Crystal, Symmetry, System, Theory, Volume [A^3/atom], expt.
trigonal S1 Se5 Zn6, "P3m1, #156", -, PET-OMat-S (machine-learned potential), 23.1, -
rock-salt BaSe, -, +0.75% equibiaxial strain in (001), r2SCAN+D3(BJ), 36.8, unstrained BaSe (Fm-3m): volume = 35.94 Å³/atom (diffraction)
rhombohedral Bi1 Fe1 O3, "R3c, #161", nonmagnetic calculation, PBEsol, 10.9, "Bi1 Fe1 O3 (R3c): volume = 12.47 Å³/atom (295 K, diffraction)"
PbSrTi2O6, P4mm, -, PBE, 12.6, -
ilmenite NaSbO3, -, -1% equibiaxial strain in (0001), r2SCAN, 12.7, unstrained NaSbO3 (R-3): volume = 12.92 Å³/atom (diffraction)
tetragonal Ca2 O5 Sn2 Te1, "I422, #97", 2 GPa, r2SCAN, 15.4, -
hexagonal Mo1 P1, "P-6m2, #187", -1% equibiaxial strain in (0001), PBEsol, 14.0, unstrained Mo1 P1 (P-6m2): volume = 14.35 Å³/atom (diffraction)
monoclinic Ge1 N2 O1 Si1, "P21, #4", +2.4% equibiaxial strain in (001), PET-OMat-S (machine-learned potential), 13.6, -
tetragonal Ba1 O6 Sr1 Ti2, "P4/mmm, #123", under uniaxial strain of -1.5% in the [001] direction, rigid-ion Morse (force field), 12.4, -
orthorhombic Al2 As1 Ga4 P5, "Pmm2, #25", under uniaxial strain of -1% in the [010] direction, PBEsol, 20.5, -
trigonal Cd1 Hg1 Se3 Zn1, "P3m1, #156", -, PET-OMat-S+D3(BJ) (machine-learned potential), 26.9, -
rhombohedral Co3 Ni1 Si4, "R3, #146", under uniaxial strain of +1.2% in the [0001] direction, LDA, 10.5, -
cubic GeTe, Fm-3m, -, r2SCAN, 26.6, volume = 27.16 Å³/atom (diffraction)
rhombohedral Bi1 Ta1 Te4, "R-3m, #166", -, PBE, 32.9, -
CdMnSSe, Cm, -, SevenNet-0 (machine-learned potential), 26.0, -
rhombohedral Li2 Nb1 O6 Ta1, "R3, #146", under uniaxial strain of +1% in the [0001] direction, PBE, 11.0, -
K2NiF4-type Ca2SiO4, I4/mmm, -1% biaxial strain in the (110) plane, rigid-ion Morse (force field), 10.8, unstrained Ca2SiO4 (P21/c): volume = 12.38 Å³/atom (diffraction)
B4N3As, Pmm2, +1% biaxial strain in the (100) plane, MACE-MPA-0 (machine-learned potential), 7.8, -
monoclinic As2 In5 P3, "Cm, #8", under uniaxial strain of -2.4% in the [010] direction, PET-OMAD-S (machine-learned potential), 26.2, -
CdZnF4, Cmmm, -, LDA, 12.8, -
hexagonal F1 Nb1 P1, "P-6m2, #187", -, PBE+D3(BJ), 15.4, -
orthorhombic tridymite (SiO2), "C2221, #20", +2% equibiaxial strain in (001), MACE-MPA-0 (machine-learned potential), 16.4, unstrained SiO2 (C2221): volume = 15.08 Å³/atom (diffraction)
monoclinic C1 Ge4 Si3, "Pm, #6", -, revTPSS, 18.7, -
orthorhombic Ca2 O6 Ti1 Zr1, "Pmm2, #25", -, PBE, 13.8, -